Computed values

rock-salt TlCl (Fm-3m)
functional: r2SCAN+rVV10
density: 6.18 g/cm³
cohesive energy: 3.01 eV/atom
measured: density 6.37 g/cm³ (NaCl structure); TlCl (Pm-3m): cohesive energy 508 kJ/mol, or 2.63 eV per atom (heats of formation)

VLi₄F₇ (#216)
functional: r2SCAN+U
remark: the magnetic order is undecided
magnetic moment: 0.17 μB/atom

Mo₃Te₄ (#148)
functional: HSE
calculated band gap: 0.00 eV
measured: band gap 0 eV (hR15, a metal, no gap)

LaPO₄ (#63)
functional: r²SCAN
formation energy: -3.27 eV/atom
measured: LaPO4 (monoclinic, P21/c): formation enthalpy -1912.5 kJ/mol, or -3.3036 eV/atom (298 K)

rock-salt SrTe (Fm-3m)
functional: HSE
formation energy: -1.96 eV/atom

MnNiCl₄ (#43)
functional: r2SCAN+U
volume: 20.9 Å³/atom

GaBiLu₂O₆ (#36)
functional: HSE
calculated band gap: 4.24 eV

VTiN₂ (#166), NSP calculation
functional: GGA-PBE
formation energy: -1.34 eV/atom

Hg₂PtCa (#63)
functional: r²SCAN
shear modulus: 20 GPa
Young's modulus: 55 GPa

Fe₂BaAs₂ (#139)
functional: r2SCAN linear response, Monte Carlo
Néel temperature by linear response: 247 K
measured: Néel temperature 140 K (spin-density-wave anomaly)

Ca2NI (R-3m)
functional: GGA-PBE
calculated band gap: 2.33 eV

CdYCsSe₃ (#160)
functional: r²SCAN
calculated band gap: 2.19 eV
measured: CdYCsSe3 (Cmcm): optical gap 2.54 eV (for light along the 11.1 Å axis, at an unstated temperature, by optical absorption, on a single crystal)

Ti3In (Pm-3m)
functional: r²SCAN
formation energy: -0.19 eV/atom

IrLaTe (#198)
functional: GGA-PBE
calculated band gap: 0.00 eV

MoMgCa₂O₆ (#14)
functional: an optimally tuned hybrid with spin-orbit coupling
calculated band gap: 4.55 eV

Al₂MgSi₂C₄ (#164)
functional: r²SCAN
magnetic moment: 0.00 μB/atom

ScIr2Si2 (P4/nmm)
functional: r²SCAN
formation energy: -1.03 eV/atom

HgTlO₂Cl (#12)
functional: HSE
volume: 19.5 Å³/atom

GaSBr (P3m1)
functional: r2SCAN+rVV10
calculated band gap of a free layer: 2.12 eV

LaSrNaH₆ (#143)
functional: HSE
calculated least direct gap: 4.55 eV

V₂Hf (#194)
functional: GGA-PBE
volume: 16.3 Å³/atom
measured: V2Hf (Fd-3m): volume 16.54 Å³/atom (diffraction)

RhTaB (#63)
functional: r²SCAN
volume: 12.2 Å³/atom

LiNaSi₂O₅ (#7)
functional: r²SCAN
density: 2.55 g/cm³
cohesive energy: 5.68 eV/atom

MgCu₂S₂ (#164)
functional: HSEsol
formation energy: -0.81 eV/atom

murashkoite (FeP)
functional: GGA-PBE
largest atomic moment: 0.65 μB
magnetisation: 0.00 T
size of the spin polarisation at Fermi level: 0.0 %
lead of parallel spins over the best other order: -19 meV per magnetic atom
measured: ordered moment 0.41 μB (MnP type, for Fe, double-helix order)

TiZrSi₂ (#26)
functional: the RPA on formation and cohesion (on PBEsol's orbitals)
cohesive energy by the RPA: 5.56 eV per atom

Sn₂Co₆Mn₃Sb (#71)
functional: r²SCAN
density: 9.21 g/cm³
energy above competing phases: -2 meV/atom
cohesive energy: 4.08 eV/atom
states at Fermi level: 0.28 per eV per atom

VAg₂LiO₄ (#121)
functional: HSE
calculated band gap: 2.87 eV

NO₃Cl (#4)
functional: r2SCAN+D4
formation energy: -0.10 eV/atom

TlPtKH₆ (#216)
functional: r²SCAN
volume: 15.3 Å³/atom

alpha-FeF₃, start: HSE06
functional: DFT (HSE06)
band gap of the HSE06 run from which G0W0 starts: 5.44 eV

KAgTe (P63/mmc)
functional: HSEsol
volume: 31.0 Å³/atom